- Cu6GaSb (Pmm2): r2SCAN lattice constant a 4.211 Å, lattice constant b 5.488 Å, lattice constant c 4.610 Å, density 8.927 g/cm³, mean distance to the nearest neighbour 2.579 Å, shortest distance from Ga to its first shell of neighbours 2.578 Å
- Ag2Cu3PdSn6 (P3m1), +1% uniaxial strain along [0001]: r2SCAN lattice constant a 4.177 Å, lattice constant c 16.23 Å, density 8.295 g/cm³, mean distance to the nearest neighbour 2.670 Å, shortest distance from Pd to its first shell of neighbours 2.650 Å, longest distance from Pd to its first shell of neighbours 2.855 Å
- orthorhombic SnTi3, -3% biaxial strain in the (001) plane: r2SCAN lattice constant a 5.561 Å, lattice constant b 10.18 Å, lattice constant c 4.827 Å, density 6.378 g/cm³, mean distance to the nearest neighbour 2.738 Å, shortest distance from Ti to its first shell of neighbours 2.692 Å; vs experiment: SnTi3 (Cmcm): a = 5.87, b = 10.37, c = 4.76 Å (93 K, powder X-ray diffraction, on the paper's own axes); unstrained SnTi3 (P63/mmc): density = 6 g/cm³
- Fe4HfPd (F-43m): r2SCAN lattice constant a 6.904 Å, density 10.26 g/cm³, mean distance to the nearest neighbour 2.580 Å
- C12H12Br4CuN2 (P-1), -0.8% biaxial strain in the (100) plane: r²SCAN+D3(BJ) lattice constant a 6.791 Å, lattice constant b 7.436 Å, lattice constant c 8.356 Å, density 2.523 g/cm³, mean distance to the nearest neighbour 1.314 Å, shortest distance from Cu to its first shell of neighbours 2.421 Å; vs experiment: C12H12Br4CuN2 (P-1): a = 6.244, b = 7.459, c = 9.59 Å (single crystal, 120 K, single-crystal X-ray diffraction, on the paper's own axes)
- KAg2PCl6 (R3): HSE06 lattice constant a 7.332 Å, lattice constant c 20.46 Å, density 2.607 g/cm³, mean distance to the nearest neighbour 2.414 Å, shortest distance from Ag to its first shell of neighbours 2.499 Å, longest distance from Ag to its first shell of neighbours 3.296 Å
- CaMgPd2Si2 (P-3m1), +1% uniaxial strain along [11-20]: r2SCAN lattice constant a 4.234 Å, lattice constant c 7.022 Å, density 5.044 g/cm³, mean distance to the nearest neighbour 2.621 Å, shortest distance from Mg to its first shell of neighbours 2.734 Å, longest distance from Mg to its first shell of neighbours 2.862 Å
- B2 PdAl (Pm-3m), -0.5% uniaxial strain along [111]: r2SCAN lattice constant a 3.049 Å, density 7.814 g/cm³, mean distance to the nearest neighbour 2.630 Å, shortest distance from Al to its first shell of neighbours 2.630 Å, longest distance from Al to its first shell of neighbours 2.644 Å, mean transverse strain 0.130 %; vs experiment: unstrained PdAl (CsCl type, Pm-3m): a = 3.036 Å (high-temperature form); unstrained PdAl (cubic, Pm-3m): density = 7.812 g/cm³ (phase stable above 1128 K, X-ray)
- CuNi2Rh3 (P3m1): r2SCAN lattice constant a 2.644 Å, lattice constant c 12.55 Å, density 10.71 g/cm³, mean distance to the nearest neighbour 2.556 Å
- Ag2La4Ru (C2/m), at 6 GPa: r2SCAN (remark: doubtful: two programs disagree under PBEsol) lattice constant a 11.07 Å
- LiNa3O4 (Amm2): HSE06 lattice constant a 3.960 Å, lattice constant b 7.865 Å, lattice constant c 7.166 Å, density 2.082 g/cm³, mean distance to the nearest neighbour 1.822 Å
- Ti2Sn3S5Se5 (Cm), +3% biaxial strain in the (001) plane: r²SCAN+D3(BJ) lattice constant a 32.69 Å, lattice constant b 3.753 Å, lattice constant c 5.882 Å, density 4.634 g/cm³, mean distance to the nearest neighbour 2.549 Å, shortest distance from Ti to its first shell of neighbours 2.335 Å
- S2Se5TeZr4 (P3m1), +0.75% biaxial strain in the (0001) plane: r²SCAN+D3(BJ) lattice constant a 3.804 Å, lattice constant c 24.62 Å, density 5.120 g/cm³, mean distance to the nearest neighbour 2.670 Å, shortest distance from Se to its first shell of neighbours 2.664 Å, longest distance from Se to its first shell of neighbours 2.710 Å
- Mg6Pt5Rh (Cmmm), -4.5% uniaxial strain along [010]: r2SCAN lattice constant a 4.248 Å, lattice constant b 12.40 Å, lattice constant c 6.923 Å, density 11.15 g/cm³, mean distance to the nearest neighbour 2.684 Å, shortest distance from Mg to its first shell of neighbours 2.673 Å
- C4H10N4Te2 (P-1), at 4 GPa: HSE06+D3 lattice constant a 5.926 Å, lattice constant b 7.137 Å, lattice constant c 9.823 Å, density 3.131 g/cm³, mean distance to the nearest neighbour 1.173 Å, mean distance from the Te site to its first shell of neighbours 2.069 Å
- FeS4Ti2 (Fd-3m), at 4 GPa: PBEsol lattice constant a 9.741 Å, density 4.022 g/cm³, mean distance to the nearest neighbour 2.225 Å, shortest distance from Fe to its first shell of neighbours 2.149 Å, longest distance from Fe to its first shell of neighbours 2.152 Å, change in volume -3.639 %; vs experiment: FeS4Ti2 (heideite, C2/m) at ambient pressure: density = 3.95 g/cm³
- Sc2SeTe2 (R-3m): r²SCAN+rVV10 lattice constant a 3.995 Å, lattice constant c 29.79 Å, density 5.130 g/cm³, mean distance to the nearest neighbour 2.826 Å
- 24R-CSi: r2SCAN lattice constant a 3.078 Å, lattice constant c 60.40 Å, density 3.224 g/cm³, mean distance to the nearest neighbour 1.885 Å; vs experiment: a = 3.08, c = 68 Å (27R); CSi (4-layer polytype, P63mc): density = 3.21 g/cm³ (ceramic, sintered, mixed 4H/6H, powder with 0.6 wt% O)
- CrScW4 (Cm), at 1.5 GPa: r2SCAN lattice constant a 10.07 Å, lattice constant b 3.124 Å, lattice constant c 6.325 Å, density 14.67 g/cm³, mean distance to the nearest neighbour 2.653 Å, shortest distance from Sc to its first shell of neighbours 2.760 Å
- AsMgNaO4 (I-4): PBEsol lattice constant a 5.269 Å, lattice constant c 7.735 Å, density 2.880 g/cm³, mean distance to the nearest neighbour 1.837 Å
- Al5B2N5P2 (R3m): r²SCAN+rVV10 lattice constant a 2.977 Å, lattice constant c 57.29 Å, density 3.270 g/cm³, mean distance to the nearest neighbour 1.952 Å
- B2Mn (P6/mmm), -1.2% uniaxial strain along [0001]: PBEsol lattice constant a 2.994 Å, lattice constant c 2.847 Å, density 5.754 g/cm³, mean distance to the nearest neighbour 1.899 Å, shortest distance from Mn to its first shell of neighbours 2.239 Å, longest distance from Mn to its first shell of neighbours 2.239 Å; vs experiment: unstrained B2Mn (P6/mmm): a = 3.009, c = 3.039 Å; unstrained B2Mn (hexagonal, P6/mmm): density = 5.3 g/cm³ (298 K)
- MgMn2O8 (P-3m1): r²SCAN+D3(BJ) lattice constant a 5.544 Å, lattice constant c 5.603 Å, density 2.919 g/cm³, mean distance to the nearest neighbour 1.629 Å
- AuPd (R-3m), -1.5% biaxial strain in the (11-20) plane: r2SCAN lattice constant a 2.837 Å, lattice constant c 13.60 Å, density 15.68 g/cm³, mean distance to the nearest neighbour 2.788 Å, shortest distance from Au to its first shell of neighbours 2.788 Å, longest distance from Au to its first shell of neighbours 2.911 Å